Calculated properties

Rh4Ru5 [I4/mmm] | PET-OMat-S (machine-learned potential) | lowest optical phonon frequency at Γ (imaginary shown as negative): 144.0 cm-1
MgPt6Ga [P4/mmm] | GGA-PBEsol | lowest optical phonon frequency at Γ (imaginary shown as negative): 72.33 cm-1
Zn6Hg2S6TeSe [Imm2], biaxial ε∥ = +1.6%, (001) plane | HSE06 hybrid DFT | average volume per atom: 23.1 Å3/atom
MnFe2Si [Pm-3m] | r2SCAN meta-GGA (remark: not the ground state; doubtful) | net magnetization: 0.75 μB per atom; vs measured: MnFe2Si (Fm-3m): saturation moment per atom = 0.4625 μB (2 K, spontaneous magnetization)
Mg2PtO4 [Cmmm] | r2SCAN meta-GGA | lowest optical phonon frequency at Γ (imaginary shown as negative): 156.1 cm-1
Ca2La3YO8 [Amm2] | GGA-PBEsol | median optical excitation energy: 7.236 eV
MgMnCuPt [F-43m] | LDA (VWN) (remark: not the ground state) | electronic DOS in a window of about ±0.2 eV centered on the Fermi energy: 0.526 states/eV per atom | ⟨vF⟩: 5.979 10⁵ m/s | spin polarization around the Fermi energy: -30.16 % | largest local magnetic moment (spin contribution): 3.619 Bohr magnetons
TaNbV2Cr2 [Imm2] | WC | electronic DOS in a window of about ±0.2 eV centered on the Fermi energy: 0.487 states/eV per atom
NaTlBr2Cl2 [Cm] | r2SCAN+D3(BJ) | ΔEf: -1.26 eV atom⁻¹
B19 TiAu [Pmma] | EAM (force field) | average volume per atom: 17.9 Å3/atom; vs measured: TiAu (Pm-3m): volume = 17.23 Å³/atom (diffraction)
TiTaRu2Ga4 [P4mm] | LDA (VWN) | electronic DOS in a window of about ±0.2 eV centered on the Fermi energy: 0.697 states/eV per atom
VCu [Pm-3m] | rev-vdW-DF2 | electronic DOS in a window of about ±0.2 eV centered on the Fermi energy: 1.049 states/eV per atom | ⟨vF⟩: 2.206 10⁵ m/s